First-principles data

We ran DFT (PBEsol) on Mn₂SeTe (space group P6̄m2, No. 187) (on the lattice of Mn2STe) and found that its net magnetization is 0.00 Bohr magnetons per atom.

When TiSi₂O₆ (space group C222, No. 21) (+2% biaxial strain in the (001) plane) is calculated with PW91, the theoretical E_g is 4.00 eV.

When B2NP (space group P-4m2) is calculated with r2SCAN+SOC, the theoretical direct band gap is 0.588 eV.

When tungsten molybdenum sulfide (WMo₂S₆) (space group Cm, No. 8) (-1.5% uniaxial strain along [010]) is calculated with LAK, the theoretical direct band gap is 1.444 eV.

When the Li-Al compound Li₃Al₂ (space group R3̄m, No. 166) (+3.6% biaxial strain in the (11-20) plane) is calculated with DFT (r2SCAN), the DOS within ~0.2 eV of E_F is 0.188 states/eV per atom, the total energy per atom referenced to zero strain is 11.50 meV/atom and the mean biaxial stress (tension positive) is 3.217 GPa.

We ran DFT (PBEsol) on anatase TiO₂ and found that its static dielectric constant is 48.6. Experiment gives it a static permittivity of 31 (anatase, average over directions).

When indium aluminum antimonide (InAlSb₂) (space group P3m1, No. 156) is calculated with DFT (PBEsol), the volume per atom is 31.8 Å^3/atom.

We ran PBE+D3 on Ag₂Ba₂PAs (space group P6̄m2, No. 187) and found that its elastic stiffness c44 is 27.69 GPa.

When Mg3Zn3Al4N8 (space group C2) (-3% uniaxial strain along [010]) is calculated with DFT (r2SCAN), the volume per atom is 11.1 Å^3/atom.

When Sr2ZrHfO6 (space group I4/m) (+3% biaxial strain in the (110) plane) is calculated with DFT (PBEsol), the volume per atom is 14.2 Å^3/atom.

When the Ag-Zn compound AgZn (space group P4/mmm, No. 123) is calculated with RPBE, the volume per atom is 16.8 Å^3/atom. In experiments on AgZn (Pm-3m), the volume is 15.72 Å³/atom (diffraction).

When beta-Si₃N₄ (space group P6₃/m, No. 176) is calculated with DFT (PBE), the volume per atom is 10.7 Å^3/atom. Experiment gives it a volume of 10.42 Å³/atom (diffraction).

When titanium nickel silicide (TiNiSi₂) (space group P4/mmm, No. 123) (+2.4% uniaxial strain along [001], other dimensions held) is calculated with DFT (PBEsol), the average nearest-neighbour interatomic distance is 2.603 Å, the min. Ni–1NN distance is 2.603 Å and the first-shell Ni bond distance (max.) is 2.670 Å.

We ran HSE06@PBE on cadmium zinc telluride (CdZnTe₂) (space group I4̄2d, No. 122) and found that its theoretical E_g is 1.52 eV.

We ran DFT (PBEsol) on Mg₆Cd₂S₅Se₃ (space group P3m1, No. 156) (+3% biaxial strain in the (0001) plane, other dimensions held) and found that its theoretical E_g is 1.28 eV.

We ran LAK on ZrTi2N3 (space group P-3m1) (+0.75% uniaxial strain along [0001]) and found that its DOS within ~0.2 eV of E_F is 0.365 states/eV per atom.

When ZrHfSi₂Se₈ (space group Pmm2, No. 25) (at 7.5 GPa) is calculated with DFT (PBEsol), the volume per atom is 20.1 Å^3/atom.

When lanthanum cadmium indium carbide (La₆CdInC₂) (space group P4/mmm, No. 123) (+2.4% biaxial strain in the (110) plane) is calculated with MACE-MPA-0 (machine-learned potential), the total energy per atom referenced to zero strain is 8.426 meV/atom and the mean biaxial stress (tension positive) is 1.990 GPa.

When GeSi₂N₄ (space group Cc, No. 9) (+0.5% uniaxial strain along [010]) is calculated with DFT (PBE), the electron band mass is 0.43 m_0.

We ran PET-OMat-S (machine-learned potential) on Co₃Mo₃Ge₂Si (space group P6̄, No. 174) and found that its heat of formation is -0.21 eV atom⁻¹.

We ran hybrid DFT (HSE06) on β-Zn2P2O7 (space group C2/m) and found that its theoretical E_g is 5.53 eV.

We ran DFT (PBEsol) on InGaAlSb3 (space group Cm) (started as Cm (form 2)) and found that its minimum nearest-neighbour distance for Ga is 2.646 Å.

We ran PET-OMat-S (machine-learned potential) on SnGe₃SSe₃ (space group Pmm2, No. 25) and found that its volume per atom is 24.2 Å^3/atom.

When barium lanthanum vanadium oxide (Ba₂LaVO₆) (space group C2/m, No. 12) is calculated with SevenNet-0 (machine-learned potential), the lowest ω_opt(Γ) (< 0 if imaginary) is 33.44 cm⁻¹.

We ran DFT (PBEsol) on Cd3S3O10 (space group P21) and found that its S-site bond distance averaged over the first neighbor shell is 1.532 Å.

We ran DFT (PBE) on KScSn2O6 (space group Pmm2) (-0.75% biaxial strain in the (010) plane) and found that its volume per atom is 13.9 Å^3/atom.

We ran DFT (PBE) on gadolinium aluminum oxide (GdAlO₃) (space group C2/m, No. 12) and found that its avg. NN distance at the Al site (4 neighbors) is 1.900 Å.

We ran SCAN on VW2Ge3Si3 (space group Cm) (-3% biaxial strain in the (001) plane) and found that its theoretical E_g is 0.00 eV.

When 2H-SnS₂ (-1.2% biaxial strain in the (0001) plane) is calculated with revPBE+D3(BJ), the total energy per atom referenced to zero strain is 2.931 meV/atom and the mean biaxial stress (tension positive) is -1.858 GPa.

When manganese sulfide (MnS) (space group P6₃/mmc, No. 194) (+1.12% shear strain between [1-100] and [0001]) is calculated with WC, the net magnetization is 0.00 Bohr magnetons per atom.

When indium gallium aluminum sulfide (In₂GaAlS₆) (space group R3, No. 146) is calculated with HSE06@PBE, the theoretical E_g is 1.55 eV.

We ran SevenNet-0+D3(BJ) (machine-learned potential) on lithium indium oxide (LiInO₂) (space group P4/nmm, No. 129) and found that its Hill-averaged shear modulus G_H is 35.89 GPa, its modulus of elasticity (Hill average) is 96.89 GPa, its elastic stiffness c11 is 154.3 GPa, its elastic stiffness c12 is 58.83 GPa, its elastic stiffness c13 is 84.60 GPa and its elastic stiffness c33 is 236.2 GPa.